First-principles data

r2SCAN predicts that tetragonal GeO₈SiZn₄ (I4̄) (remark: doubtful: it includes the strain energy of another functional's geometry) has a ΔE_f of -1.98 eV per atom.

PBE predicts that monoclinic Ge₂In₃ (C2/m) has a ΔE_f of 0.15 eV per atom.

PBEsol predicts that orthorhombic HfO₆Sr₂Zr (Pmm2) has a ΔE_f of -3.39 eV per atom.

Measurements on HfSiO4 (I41/amd) find a formation enthalpy of -2050 kJ/mol (powder, 298 K, drop solution calorimetry). SevenNet-0+D3(BJ) (machine-learned potential) predicts that HfSiO4 (F-43m) has a ΔE_f of -3.08 eV per atom.

WC gives orthorhombic PbPd₄Si (Pmmn) (remark: doubtful: it includes the strain energy of another functional's geometry) a ΔE_f of -0.37 eV per atom.

PBEsol gives rhombohedral Li₂O₆TaV (R3) a ΔE_f of -2.56 eV per atom.

PBEsol predicts that orthorhombic FeMnNi (Imm2) (remark: doubtful) has a ΔE_f of 0.03 eV per atom.

PBEsol gives Ruddlesden-Popper Ba₃S₇Zr₂ (I4/mmm) (remark: doubtful: it includes the strain energy of another functional's geometry) a ΔE_f of -1.93 eV per atom.

r2SCAN gives BaSiCO (P3m1) (remark: doubtful: it includes the strain energy of another functional's geometry) a ΔE_f of 0.13 eV per atom.

MACE-MPA-0 (machine-learned potential) gives trigonal CPbSeSn (P3m1) (remark: doubtful: it includes the strain energy of another functional's geometry) a ΔE_f of 0.55 eV per atom.

r2SCAN gives orthorhombic Fe₂OSe (Cmmm) (remark: doubtful: it includes the strain energy of another functional's geometry) a ΔE_f of -0.71 eV per atom.

PET-OMat-S (machine-learned potential) predicts that trigonal CrSe₂Zn (P3m1) has a ΔE_f of -0.41 eV per atom.

LDA gives tetragonal CCd₂PY (P4mm) (remark: doubtful: it includes the strain energy of another functional's geometry) a ΔE_f of 0.04 eV per atom.

PBE predicts that rhombohedral Co₃Li₂O₈Sb (R3̄m) has a ΔE_f of -1.45 eV per atom.

r2SCAN predicts that monoclinic AuGaO₃ (C2/c) (remark: doubtful: it includes the strain energy of another functional's geometry) has a ΔE_f of -0.97 eV per atom.

AM05 predicts that tetragonal O₆PbSrTi₂ (P4/mmm) has a ΔE_f of -2.82 eV per atom.